Computed values

Formula, Space group, System, measured, Functional, Remark, Result
TaNbBi2, C2, -, -, PET-OMat-S+D3(BJ) (machine-learned potential), -, E_form 0.46 eV/atom
ordered Zr₀.₂₅Ti₁.₇₅N, Cm, +2% isotropic strain within the (001) plane, -, DFT (r2SCAN), -, N(E) within ~0.4 eV of E_F 0.484 states/eV per atom
PbSiPAs, R3m, P = 4 GPa, -, rev-vdW-DF2, doubtful, N(E) within ~0.2 eV of E_F 0.283 states/eV per atom
O1-nickel dioxide, P3̄m1, -, -, r²SCAN+rVV10, -, calculated minimum direct energy gap 1.482 eV
Na6CSe, P-6m2, -, -, DFT (PBEsol), -, lattice parameter along the a axis 4.861 angstrom; cell length c 8.741 angstrom; crystallographic density D_x 2.125 g/cm3; mean nearest-neighbour (NN) spacing 2.658 angstrom
ordered Hf₀.₂₅Zr₀.₇₅Se₂, C2/m, uniaxially strained by +2.4% along [100], -, DFT (PBEsol), -, mean atomic volume 25.2 Å3/atom
ordered Ta₀.₅Nb₀.₅W, P2/m, -, -, SevenNet-0 (machine-learned potential), -, mean atomic volume 17.1 Å3/atom
SrCa2MgPb2, Pmn21, -, -, vdW-DF-cx, doubtful: it includes the strain energy of another functional's geometry, E_form -0.44 eV/atom
rhombohedral iron(III) fluoride, R3̄c, +3% isotropic strain within the (0001) plane, -, HSE03, -, calculated band gap E_g 5.12 eV
trigonal tellurium, P3₁21, -, volume = 34.00 Å³/atom (diffraction), PBE+D3(BJ), -, mean atomic volume 32.1 Å3/atom
Mg₂PBr, R3m, -, -, PBE+D3, -, bulk modulus B_0 30 GPa
Pt₂AlO₄, Fd3̄m, -, -, DFT (PBE), -, E_form -0.67 eV/atom
matlockite-type lanthanum oxychloride, -, -, -, DFT (r2SCAN), -, calculated minimum direct energy gap 4.570 eV
FePS₃ (iron phosphorus trisulfide), C2/m, -, -, rVV10, not the ground state, total magnetic moment per atom 0.00 μB per atom
ordered Hf₀.₆Zr₀.₄N, R3̄m, uniaxially strained by +3% along [010], -, DFT (PBE), -, average lateral strain -0.773 %
WMo3Se2Te6, P3m1, +3% uniaxial strain along [1-100], -, HSE06@PBE, "doubtful: the step to a band edge, which was taken from another method's bands, may not hold here", calculated band gap E_g 0.96 eV